Simulation summary

Within r2SCAN, Mg4TiN4 in #2 is found to have a lattice contribution to the thermal conductivity along a at room temperature (Boltzmann transport, r2SCAN functional) of 12.60 W/m·K, a b-axis κ_l at room temperature obtained by solving the BTE with the r²SCAN functional of 12.89 W/m·K, a c-axis lattice thermal conductivity at room temperature from the Boltzmann transport equation with r2SCAN of 12.47 W/m·K, a mean free path above which phonons carry half of the heat at room temperature (Boltzmann transport, r²SCAN) of 48.4 nm, an average LTC at room temperature excluding isotope scattering, from r2SCAN Boltzmann transport calculations of 13.24 W/m·K and a τ_4ph⁻¹/τ_tot⁻¹ for heat-carrying modes (r2SCAN-BTE, T = 300 K) of 4.1 %.
Within r2SCAN, Ba5Ta4O15 in #164 is found to have a lattice contribution to the thermal conductivity along a at room temperature (Boltzmann transport, r2SCAN functional) of 3.87 W/m·K, a b-axis κ_l at room temperature obtained by solving the BTE with the r²SCAN functional of 3.87 W/m·K, a c-axis lattice thermal conductivity at room temperature from the Boltzmann transport equation with r2SCAN of 2.36 W/m·K, a mean free path above which phonons carry half of the heat at room temperature (Boltzmann transport, r²SCAN) of 14.4 nm, an average LTC at room temperature excluding isotope scattering, from r2SCAN Boltzmann transport calculations of 3.38 W/m·K and a τ_4ph⁻¹/τ_tot⁻¹ for heat-carrying modes (r2SCAN-BTE, T = 300 K) of 8.6 %.
Within r2SCAN, InAlN2 in Pmc21 is found to have a lattice contribution to the thermal conductivity along a at room temperature (Boltzmann transport, r2SCAN functional) of 97.33 W/m·K, a b-axis κ_l at room temperature obtained by solving the BTE with the r²SCAN functional of 62.57 W/m·K, a c-axis lattice thermal conductivity at room temperature from the Boltzmann transport equation with r2SCAN of 65.95 W/m·K, a mean free path above which phonons carry half of the heat at room temperature (Boltzmann transport, r²SCAN) of 421.2 nm, an average LTC at room temperature excluding isotope scattering, from r2SCAN Boltzmann transport calculations of 75.77 W/m·K and a τ_4ph⁻¹/τ_tot⁻¹ for heat-carrying modes (r2SCAN-BTE, T = 300 K) of 3.8 %.
Within r2SCAN, KNb3O8 in #14 is found to have a lattice contribution to the thermal conductivity along a at room temperature (Boltzmann transport, r2SCAN functional) of 1.98 W/m·K, a b-axis κ_l at room temperature obtained by solving the BTE with the r²SCAN functional of 3.17 W/m·K, a c-axis lattice thermal conductivity at room temperature from the Boltzmann transport equation with r2SCAN of 1.57 W/m·K, a mean free path above which phonons carry half of the heat at room temperature (Boltzmann transport, r²SCAN) of 11.5 nm, an average LTC at room temperature excluding isotope scattering, from r2SCAN Boltzmann transport calculations of 2.20 W/m·K and a τ_4ph⁻¹/τ_tot⁻¹ for heat-carrying modes (r2SCAN-BTE, T = 300 K) of 8.3 %.
Ge3P4 in #215 was studied in r2SCAN, where its lattice contribution to the thermal conductivity along a at room temperature (Boltzmann transport, r2SCAN functional) equals 24.62 W/m·K, its b-axis κ_l at room temperature obtained by solving the BTE with the r²SCAN functional equals 24.62 W/m·K, its c-axis lattice thermal conductivity at room temperature from the Boltzmann transport equation with r2SCAN equals 24.62 W/m·K, its mean free path above which phonons carry half of the heat at room temperature (Boltzmann transport, r²SCAN) equals 102.7 nm, its average LTC at room temperature excluding isotope scattering, from r2SCAN Boltzmann transport calculations equals 29.89 W/m·K and its τ_4ph⁻¹/τ_tot⁻¹ for heat-carrying modes (r2SCAN-BTE, T = 300 K) equals 6.9 %.
Within r2SCAN, MgB2C2 in #58 is found to have a lattice contribution to the thermal conductivity along a at room temperature (Boltzmann transport, r2SCAN functional) of 52.13 W/m·K, a b-axis κ_l at room temperature obtained by solving the BTE with the r²SCAN functional of 12.38 W/m·K, a c-axis lattice thermal conductivity at room temperature from the Boltzmann transport equation with r2SCAN of 82.26 W/m·K, a mean free path above which phonons carry half of the heat at room temperature (Boltzmann transport, r²SCAN) of 22.0 nm, an average LTC at room temperature excluding isotope scattering, from r2SCAN Boltzmann transport calculations of 56.28 W/m·K and a τ_4ph⁻¹/τ_tot⁻¹ for heat-carrying modes (r2SCAN-BTE, T = 300 K) of 4.3 %.
CdGa4As4Se in R3m was studied in r²SCAN+rVV10, where its lattice contribution to the thermal conductivity along a at room temperature (Boltzmann transport, r2SCAN functional) equals 13.97 W/m·K, its b-axis κ_l at room temperature obtained by solving the BTE with the r²SCAN functional equals 13.97 W/m·K, its c-axis lattice thermal conductivity at room temperature from the Boltzmann transport equation with r2SCAN equals 5.10 W/m·K, its mean free path above which phonons carry half of the heat at room temperature (Boltzmann transport, r²SCAN) equals 52.0 nm, its average LTC at room temperature excluding isotope scattering, from r2SCAN Boltzmann transport calculations equals 11.22 W/m·K and its τ_4ph⁻¹/τ_tot⁻¹ for heat-carrying modes (r2SCAN-BTE, T = 300 K) equals 14.6 %.
Within r²SCAN+rVV10, YSc3S6 in #148 is found to have a lattice contribution to the thermal conductivity along a at room temperature (Boltzmann transport, r2SCAN functional) of 3.08 W/m·K, a b-axis κ_l at room temperature obtained by solving the BTE with the r²SCAN functional of 3.08 W/m·K, a c-axis lattice thermal conductivity at room temperature from the Boltzmann transport equation with r2SCAN of 3.47 W/m·K, a mean free path above which phonons carry half of the heat at room temperature (Boltzmann transport, r²SCAN) of 68.5 nm, an average LTC at room temperature excluding isotope scattering, from r2SCAN Boltzmann transport calculations of 3.21 W/m·K and a τ_4ph⁻¹/τ_tot⁻¹ for heat-carrying modes (r2SCAN-BTE, T = 300 K) of 6.5 %.
Li2SnSe3 in #9 was studied in r2SCAN, where its lattice contribution to the thermal conductivity along a at room temperature (Boltzmann transport, r2SCAN functional) equals 2.89 W/m·K, its b-axis κ_l at room temperature obtained by solving the BTE with the r²SCAN functional equals 2.64 W/m·K, its c-axis lattice thermal conductivity at room temperature from the Boltzmann transport equation with r2SCAN equals 4.02 W/m·K, its mean free path above which phonons carry half of the heat at room temperature (Boltzmann transport, r²SCAN) equals 59.4 nm, its average LTC at room temperature excluding isotope scattering, from r2SCAN Boltzmann transport calculations equals 3.13 W/m·K and its τ_4ph⁻¹/τ_tot⁻¹ for heat-carrying modes (r2SCAN-BTE, T = 300 K) equals 15.3 %.
Ba3As2P in #189 was studied in r2SCAN, where its lattice contribution to the thermal conductivity along a at room temperature (Boltzmann transport, r2SCAN functional) equals 2.41 W/m·K, its b-axis κ_l at room temperature obtained by solving the BTE with the r²SCAN functional equals 2.41 W/m·K, its c-axis lattice thermal conductivity at room temperature from the Boltzmann transport equation with r2SCAN equals 2.42 W/m·K, its mean free path above which phonons carry half of the heat at room temperature (Boltzmann transport, r²SCAN) equals 26.8 nm, its average LTC at room temperature excluding isotope scattering, from r2SCAN Boltzmann transport calculations equals 2.42 W/m·K and its τ_4ph⁻¹/τ_tot⁻¹ for heat-carrying modes (r2SCAN-BTE, T = 300 K) equals 5.6 %.
Within r2SCAN, Li2TeO4 in #91 is found to have a lattice contribution to the thermal conductivity along a at room temperature (Boltzmann transport, r2SCAN functional) of 4.17 W/m·K, a b-axis κ_l at room temperature obtained by solving the BTE with the r²SCAN functional of 4.17 W/m·K, a c-axis lattice thermal conductivity at room temperature from the Boltzmann transport equation with r2SCAN of 3.98 W/m·K, a mean free path above which phonons carry half of the heat at room temperature (Boltzmann transport, r²SCAN) of 44.6 nm, an average LTC at room temperature excluding isotope scattering, from r2SCAN Boltzmann transport calculations of 4.15 W/m·K and a τ_4ph⁻¹/τ_tot⁻¹ for heat-carrying modes (r2SCAN-BTE, T = 300 K) of 6.3 %.
4H-ZnS in #186 was studied in r2SCAN, where its lattice contribution to the thermal conductivity along a at room temperature (Boltzmann transport, r2SCAN functional) equals 31.35 W/m·K, its b-axis κ_l at room temperature obtained by solving the BTE with the r²SCAN functional equals 31.35 W/m·K, its c-axis lattice thermal conductivity at room temperature from the Boltzmann transport equation with r2SCAN equals 30.11 W/m·K, its mean free path above which phonons carry half of the heat at room temperature (Boltzmann transport, r²SCAN) equals 330.7 nm, its average LTC at room temperature excluding isotope scattering, from r2SCAN Boltzmann transport calculations equals 33.55 W/m·K and its τ_4ph⁻¹/τ_tot⁻¹ for heat-carrying modes (r2SCAN-BTE, T = 300 K) equals 18.0 %. In experiments on ZnS (phase not stated), the thermal conductivity is 27 W/(m K) (grade ZnS(m)). In experiments on ZnS (wurtzite, P63mc), the thermal conductivity is 27 W/(m K) (in the basal plane).
MgZn2BeO4 in #121 was studied in r2SCAN, where its lattice contribution to the thermal conductivity along a at room temperature (Boltzmann transport, r2SCAN functional) equals 30.22 W/m·K, its b-axis κ_l at room temperature obtained by solving the BTE with the r²SCAN functional equals 30.22 W/m·K, its c-axis lattice thermal conductivity at room temperature from the Boltzmann transport equation with r2SCAN equals 26.21 W/m·K, its mean free path above which phonons carry half of the heat at room temperature (Boltzmann transport, r²SCAN) equals 82.4 nm, its average LTC at room temperature excluding isotope scattering, from r2SCAN Boltzmann transport calculations equals 31.32 W/m·K and its τ_4ph⁻¹/τ_tot⁻¹ for heat-carrying modes (r2SCAN-BTE, T = 300 K) equals 4.8 %.
Sr3Ge2O7 in #139 was studied in r2SCAN, where its lattice contribution to the thermal conductivity along a at room temperature (Boltzmann transport, r2SCAN functional) equals 9.08 W/m·K, its b-axis κ_l at room temperature obtained by solving the BTE with the r²SCAN functional equals 9.08 W/m·K, its c-axis lattice thermal conductivity at room temperature from the Boltzmann transport equation with r2SCAN equals 5.18 W/m·K, its mean free path above which phonons carry half of the heat at room temperature (Boltzmann transport, r²SCAN) equals 31.6 nm, its average LTC at room temperature excluding isotope scattering, from r2SCAN Boltzmann transport calculations equals 7.82 W/m·K and its τ_4ph⁻¹/τ_tot⁻¹ for heat-carrying modes (r2SCAN-BTE, T = 300 K) equals 6.0 %.
Al8SbP7 in #216 was studied in r2SCAN, where its lattice contribution to the thermal conductivity along a at room temperature (Boltzmann transport, r2SCAN functional) equals 43.84 W/m·K, its b-axis κ_l at room temperature obtained by solving the BTE with the r²SCAN functional equals 43.84 W/m·K, its c-axis lattice thermal conductivity at room temperature from the Boltzmann transport equation with r2SCAN equals 43.84 W/m·K, its mean free path above which phonons carry half of the heat at room temperature (Boltzmann transport, r²SCAN) equals 179.5 nm, its average LTC at room temperature excluding isotope scattering, from r2SCAN Boltzmann transport calculations equals 44.42 W/m·K and its τ_4ph⁻¹/τ_tot⁻¹ for heat-carrying modes (r2SCAN-BTE, T = 300 K) equals 6.9 %.
karrooite (MgTi2O5) was studied in r2SCAN, where its lattice contribution to the thermal conductivity along a at room temperature (Boltzmann transport, r2SCAN functional) equals 10.82 W/m·K, its b-axis κ_l at room temperature obtained by solving the BTE with the r²SCAN functional equals 9.22 W/m·K, its c-axis lattice thermal conductivity at room temperature from the Boltzmann transport equation with r2SCAN equals 9.61 W/m·K, its mean free path above which phonons carry half of the heat at room temperature (Boltzmann transport, r²SCAN) equals 67.7 nm, its average LTC at room temperature excluding isotope scattering, from r2SCAN Boltzmann transport calculations equals 9.92 W/m·K and its τ_4ph⁻¹/τ_tot⁻¹ for heat-carrying modes (r2SCAN-BTE, T = 300 K) equals 7.6 %.
stannite CuZn2InSe4 was studied in r2SCAN, where its lattice contribution to the thermal conductivity along a at room temperature (Boltzmann transport, r2SCAN functional) equals 8.23 W/m·K, its b-axis κ_l at room temperature obtained by solving the BTE with the r²SCAN functional equals 8.23 W/m·K, its c-axis lattice thermal conductivity at room temperature from the Boltzmann transport equation with r2SCAN equals 8.27 W/m·K, its mean free path above which phonons carry half of the heat at room temperature (Boltzmann transport, r²SCAN) equals 120.8 nm, its average LTC at room temperature excluding isotope scattering, from r2SCAN Boltzmann transport calculations equals 8.35 W/m·K and its τ_4ph⁻¹/τ_tot⁻¹ for heat-carrying modes (r2SCAN-BTE, T = 300 K) equals 15.0 %.
Ga7AlO12 in P-1 was studied in r2SCAN, where its lattice contribution to the thermal conductivity along a at room temperature (Boltzmann transport, r2SCAN functional) equals 12.40 W/m·K, its b-axis κ_l at room temperature obtained by solving the BTE with the r²SCAN functional equals 12.76 W/m·K, its c-axis lattice thermal conductivity at room temperature from the Boltzmann transport equation with r2SCAN equals 14.37 W/m·K, its mean free path above which phonons carry half of the heat at room temperature (Boltzmann transport, r²SCAN) equals 107.1 nm, its average LTC at room temperature excluding isotope scattering, from r2SCAN Boltzmann transport calculations equals 13.34 W/m·K and its τ_4ph⁻¹/τ_tot⁻¹ for heat-carrying modes (r2SCAN-BTE, T = 300 K) equals 3.0 %.
Within r²SCAN+rVV10, Sb2S3 in P21/c is found to have a lattice contribution to the thermal conductivity along a at room temperature (Boltzmann transport, r2SCAN functional) of 1.89 W/m·K, a b-axis κ_l at room temperature obtained by solving the BTE with the r²SCAN functional of 0.75 W/m·K, a c-axis lattice thermal conductivity at room temperature from the Boltzmann transport equation with r2SCAN of 2.98 W/m·K, a mean free path above which phonons carry half of the heat at room temperature (Boltzmann transport, r²SCAN) of 21.6 nm, an average LTC at room temperature excluding isotope scattering, from r2SCAN Boltzmann transport calculations of 1.93 W/m·K and a τ_4ph⁻¹/τ_tot⁻¹ for heat-carrying modes (r2SCAN-BTE, T = 300 K) of 9.4 %. Experimentally, Sb2S3 (Pnma) has a thermal conductivity of 1.3 W/(m K) (300 K).
CaY2Te4 in #10 was studied in r2SCAN, where its lattice contribution to the thermal conductivity along a at room temperature (Boltzmann transport, r2SCAN functional) equals 3.44 W/m·K, its b-axis κ_l at room temperature obtained by solving the BTE with the r²SCAN functional equals 4.20 W/m·K, its c-axis lattice thermal conductivity at room temperature from the Boltzmann transport equation with r2SCAN equals 2.44 W/m·K, its mean free path above which phonons carry half of the heat at room temperature (Boltzmann transport, r²SCAN) equals 25.0 nm, its average LTC at room temperature excluding isotope scattering, from r2SCAN Boltzmann transport calculations equals 3.30 W/m·K and its τ_4ph⁻¹/τ_tot⁻¹ for heat-carrying modes (r2SCAN-BTE, T = 300 K) equals 7.3 %.
Within r2SCAN, zinc-blende BePo is found to have a lattice contribution to the thermal conductivity along a at room temperature (Boltzmann transport, r2SCAN functional) of 48.73 W/m·K, a b-axis κ_l at room temperature obtained by solving the BTE with the r²SCAN functional of 48.73 W/m·K, a c-axis lattice thermal conductivity at room temperature from the Boltzmann transport equation with r2SCAN of 48.73 W/m·K, a mean free path above which phonons carry half of the heat at room temperature (Boltzmann transport, r²SCAN) of 151.4 nm, an average LTC at room temperature excluding isotope scattering, from r2SCAN Boltzmann transport calculations of 48.73 W/m·K and a τ_4ph⁻¹/τ_tot⁻¹ for heat-carrying modes (r2SCAN-BTE, T = 300 K) of 12.0 %.
Within r²SCAN+rVV10, HgZnGe2As4 in #82 (remark: without scattering by electrons) is found to have a lattice contribution to the thermal conductivity along a at room temperature (Boltzmann transport, r2SCAN functional) of 4.87 W/m·K, a b-axis κ_l at room temperature obtained by solving the BTE with the r²SCAN functional of 4.87 W/m·K, a c-axis lattice thermal conductivity at room temperature from the Boltzmann transport equation with r2SCAN of 4.31 W/m·K, an average LTC at room temperature excluding isotope scattering, from r2SCAN Boltzmann transport calculations of 4.75 W/m·K and a phonon thermal conductivity κ_ph in the direction where it is highest, from the Boltzmann equation with r2SCAN at room temperature of 4.87 W/m·K.
Within r2SCAN, Bi4Ge3O12 in #220 is found to have a lattice contribution to the thermal conductivity along a at room temperature (Boltzmann transport, r2SCAN functional) of 1.93 W/m·K, a b-axis κ_l at room temperature obtained by solving the BTE with the r²SCAN functional of 1.93 W/m·K, a c-axis lattice thermal conductivity at room temperature from the Boltzmann transport equation with r2SCAN of 1.93 W/m·K, a mean free path above which phonons carry half of the heat at room temperature (Boltzmann transport, r²SCAN) of 51.3 nm, an average LTC at room temperature excluding isotope scattering, from r2SCAN Boltzmann transport calculations of 2.08 W/m·K and a τ_4ph⁻¹/τ_tot⁻¹ for heat-carrying modes (r2SCAN-BTE, T = 300 K) of 12.5 %. In the lab, Bi4Ge3O12 (I-43d) shows a thermal conductivity of 2.59 W/(m K) (eulytine, single crystal, 300 K).
Within r2SCAN, ZrGe2O6 in #162 is found to have a lattice contribution to the thermal conductivity along a at room temperature (Boltzmann transport, r2SCAN functional) of 17.74 W/m·K, a b-axis κ_l at room temperature obtained by solving the BTE with the r²SCAN functional of 17.74 W/m·K, a c-axis lattice thermal conductivity at room temperature from the Boltzmann transport equation with r2SCAN of 15.90 W/m·K, a mean free path above which phonons carry half of the heat at room temperature (Boltzmann transport, r²SCAN) of 53.9 nm, an average LTC at room temperature excluding isotope scattering, from r2SCAN Boltzmann transport calculations of 17.55 W/m·K and a τ_4ph⁻¹/τ_tot⁻¹ for heat-carrying modes (r2SCAN-BTE, T = 300 K) of 2.0 %.
TiSn7O16 in #71 was studied in r2SCAN, where its lattice contribution to the thermal conductivity along a at room temperature (Boltzmann transport, r2SCAN functional) equals 23.98 W/m·K, its b-axis κ_l at room temperature obtained by solving the BTE with the r²SCAN functional equals 21.74 W/m·K, its c-axis lattice thermal conductivity at room temperature from the Boltzmann transport equation with r2SCAN equals 24.69 W/m·K, its mean free path above which phonons carry half of the heat at room temperature (Boltzmann transport, r²SCAN) equals 75.0 nm, its average LTC at room temperature excluding isotope scattering, from r2SCAN Boltzmann transport calculations equals 24.18 W/m·K and its τ_4ph⁻¹/τ_tot⁻¹ for heat-carrying modes (r2SCAN-BTE, T = 300 K) equals 3.9 %.
NaMgSb in #129 was studied in r2SCAN, where its lattice contribution to the thermal conductivity along a at room temperature (Boltzmann transport, r2SCAN functional) equals 2.79 W/m·K, its b-axis κ_l at room temperature obtained by solving the BTE with the r²SCAN functional equals 2.79 W/m·K, its c-axis lattice thermal conductivity at room temperature from the Boltzmann transport equation with r2SCAN equals 1.65 W/m·K, its mean free path above which phonons carry half of the heat at room temperature (Boltzmann transport, r²SCAN) equals 18.1 nm, its average LTC at room temperature excluding isotope scattering, from r2SCAN Boltzmann transport calculations equals 2.47 W/m·K and its τ_4ph⁻¹/τ_tot⁻¹ for heat-carrying modes (r2SCAN-BTE, T = 300 K) equals 17.6 %.
Ca3N2 in R-3c was studied in r2SCAN, where its lattice contribution to the thermal conductivity along a at room temperature (Boltzmann transport, r2SCAN functional) equals 7.05 W/m·K, its b-axis κ_l at room temperature obtained by solving the BTE with the r²SCAN functional equals 7.05 W/m·K, its c-axis lattice thermal conductivity at room temperature from the Boltzmann transport equation with r2SCAN equals 8.26 W/m·K, its mean free path above which phonons carry half of the heat at room temperature (Boltzmann transport, r²SCAN) equals 35.7 nm, its average LTC at room temperature excluding isotope scattering, from r2SCAN Boltzmann transport calculations equals 7.54 W/m·K and its τ_4ph⁻¹/τ_tot⁻¹ for heat-carrying modes (r2SCAN-BTE, T = 300 K) equals 3.3 %.
tetradymite-type Bi2Te2Se in #166 was studied in r²SCAN+rVV10, where its lattice contribution to the thermal conductivity along a at room temperature (Boltzmann transport, r2SCAN functional) equals 2.44 W/m·K, its b-axis κ_l at room temperature obtained by solving the BTE with the r²SCAN functional equals 2.44 W/m·K, its c-axis lattice thermal conductivity at room temperature from the Boltzmann transport equation with r2SCAN equals 0.72 W/m·K, its mean free path above which phonons carry half of the heat at room temperature (Boltzmann transport, r²SCAN) equals 37.4 nm, its average LTC at room temperature excluding isotope scattering, from r2SCAN Boltzmann transport calculations equals 1.87 W/m·K and its τ_4ph⁻¹/τ_tot⁻¹ for heat-carrying modes (r2SCAN-BTE, T = 300 K) equals 8.2 %. In experiments on it, the thermal conductivity is 1.35 W/(m K) (in the basal plane, 300 K, less the electrons' part, lattice part) and the thermal conductivity is 1.56 W/(m K).
kesterite Ag2ZnSiSe4 was studied in r2SCAN, where its lattice contribution to the thermal conductivity along a at room temperature (Boltzmann transport, r2SCAN functional) equals 0.60 W/m·K, its b-axis κ_l at room temperature obtained by solving the BTE with the r²SCAN functional equals 0.60 W/m·K, its c-axis lattice thermal conductivity at room temperature from the Boltzmann transport equation with r2SCAN equals 0.45 W/m·K, its mean free path above which phonons carry half of the heat at room temperature (Boltzmann transport, r²SCAN) equals 4.5 nm, its average LTC at room temperature excluding isotope scattering, from r2SCAN Boltzmann transport calculations equals 0.56 W/m·K and its τ_4ph⁻¹/τ_tot⁻¹ for heat-carrying modes (r2SCAN-BTE, T = 300 K) equals 32.8 %.
Within r2SCAN, α-Zn3V2O8 is found to have a lattice contribution to the thermal conductivity along a at room temperature (Boltzmann transport, r2SCAN functional) of 3.07 W/m·K, a b-axis κ_l at room temperature obtained by solving the BTE with the r²SCAN functional of 3.05 W/m·K, a c-axis lattice thermal conductivity at room temperature from the Boltzmann transport equation with r2SCAN of 3.84 W/m·K, a mean free path above which phonons carry half of the heat at room temperature (Boltzmann transport, r²SCAN) of 33.5 nm, an average LTC at room temperature excluding isotope scattering, from r2SCAN Boltzmann transport calculations of 3.33 W/m·K and a τ_4ph⁻¹/τ_tot⁻¹ for heat-carrying modes (r2SCAN-BTE, T = 300 K) of 8.7 %.
MgSb2O6 in #136 was studied in r2SCAN, where its lattice contribution to the thermal conductivity along a at room temperature (Boltzmann transport, r2SCAN functional) equals 27.52 W/m·K, its b-axis κ_l at room temperature obtained by solving the BTE with the r²SCAN functional equals 27.52 W/m·K, its c-axis lattice thermal conductivity at room temperature from the Boltzmann transport equation with r2SCAN equals 32.93 W/m·K, its mean free path above which phonons carry half of the heat at room temperature (Boltzmann transport, r²SCAN) equals 112.3 nm, its average LTC at room temperature excluding isotope scattering, from r2SCAN Boltzmann transport calculations equals 29.83 W/m·K and its τ_4ph⁻¹/τ_tot⁻¹ for heat-carrying modes (r2SCAN-BTE, T = 300 K) equals 2.6 %.
Within r2SCAN, Ga2Sn2Se5 in #33 is found to have a lattice contribution to the thermal conductivity along a at room temperature (Boltzmann transport, r2SCAN functional) of 0.97 W/m·K, a b-axis κ_l at room temperature obtained by solving the BTE with the r²SCAN functional of 1.13 W/m·K, a c-axis lattice thermal conductivity at room temperature from the Boltzmann transport equation with r2SCAN of 0.93 W/m·K, a mean free path above which phonons carry half of the heat at room temperature (Boltzmann transport, r²SCAN) of 38.2 nm, an average LTC at room temperature excluding isotope scattering, from r2SCAN Boltzmann transport calculations of 1.02 W/m·K and a τ_4ph⁻¹/τ_tot⁻¹ for heat-carrying modes (r2SCAN-BTE, T = 300 K) of 11.2 %.